Computed values

Calculations on As₃In₄Sb in Pmm2 with PBEsol (remark: without LO-TO splitting) yield a highest Γ-point phonon frequency of 215 cm^-1.
With r²SCAN, we obtain for Sn3Ge7 in R3m an electronic DOS in a window of about ±0.2 eV centered on the Fermi energy of 0.085 states/eV per atom.
With SevenNet-0 (machine-learned potential), we obtain for AgEuFTe in P4/nmm an enthalpy of formation of -1.91 eV/atom.
With PBEsol, we obtain for PbSiSn in P3m1 an enthalpy of formation of 0.27 eV/atom.
With PET-OMat-S (machine-learned potential), we obtain for Ni8LiCu3 in P-3m1 a stiffness matrix element C44 of 59.49 GPa, a highest zone-center phonon frequency of the computed cell of 460.1 cm^-1, an energy of mixing ΔE_mix (reference states: Ni₂Cu and Ni₂Li, both in space group P3̄m1) of -18.91 meV per atom, a Poisson's ratio (Hill) of 0.302, a longitudinal sound velocity vl (polycrystalline) of 5.653 km s⁻¹ and a polycrystalline shear wave velocity of 3.011 km s⁻¹.
With HSE06, we obtain for ScRh3B2 in P6/mmm (on the lattice of YRh3B2) a calculated band gap Eg of 0.00 eV.
In the lab, FeSi (Pm-3m) shows a = 2.77 Å (film, X-ray diffraction). In the lab, unstrained FeSi (FeSi type, P213) shows a density of 6.171 g/cm³ (X-ray). Calculations on FeSi in Pm3̄m (+2% biaxial strain in the (111) plane) with r²SCAN yield a lattice parameter along the a axis of 2.748 Å, a theoretical density of 6.720 g cm⁻³, a mean distance to the closest neighbouring atom of 2.323 Å, a minimum first-shell distance around Si of 2.323 Å, a longest Si–neighbour distance in the first coordination sphere of 2.399 Å and a lattice strain perpendicular to the (111) planes of -1.633 %.
With r2SCAN+rVV10, we obtain for AuMg₃Rh₂ in Cmmm a volume per atom of 15.3 Å^3/atom.
With r²SCAN, we obtain for Ga₂MgTi in P4/mmm (-0.8% uniaxial strain along [001]) a lattice parameter along the a axis of 4.085 Å, a cell length c of 3.863 Å, a theoretical density of 5.451 g cm⁻³, a mean distance to the closest neighbouring atom of 2.811 Å, a minimum first-shell distance around Ti of 2.811 Å and a longest Ti–neighbour distance in the first coordination sphere of 2.889 Å.
Calculations on Ga₂Ge₃InLa₃Y₃ in C2 with SCAN+rVV10 (remark: doubtful: it includes the strain energy of another functional's geometry) yield an enthalpy of formation of -0.84 eV/atom.
Calculations on AgF₆GaSn in P312 (-2% biaxial strain in the (11-20) plane) with r²SCAN yield a wavenumber of the lowest-lying optical phonon at the Brillouin zone centre (negative if imaginary) of -53.69 cm^-1, a relative permittivity εr (electronic contribution, averaged over directions) of 2.903 and a long-wavelength index of refraction (isotropic average) of 1.704.
Calculations on Ir₇Ti in Fm3̄m with HSE06 yield an enthalpy of formation of -0.42 eV/atom.
With HISS, we obtain for Ga₃Si₂Sr₃Zn in P6̄2m an electronic DOS in a window of about ±0.2 eV centered on the Fermi energy of 0.226 states/eV per atom.
With HSE06, we obtain for Al₂B₃P₄Sb in R3m (remark: without LO-TO splitting) a highest Γ-point phonon frequency of 777 cm^-1.
With PBEsol, we obtain for Au₄BrClRb₆ in I4/mmm a hole effective mass mh* harmonically averaged over directions of 0.269 m_0, a modulus of rigidity (Hill average) of 9.44 GPa, a polycrystalline Young's modulus (Hill) of 23.86 GPa, a stiffness matrix element C11 of 29.28 GPa and a stiffness matrix element C12 of 9.39 GPa.
With PBEsol, we obtain for BaFScSi in P4/nmm (+1.5% biaxial strain in the (100) plane, other dimensions held) a calculated minimum direct energy gap of 0.505 eV.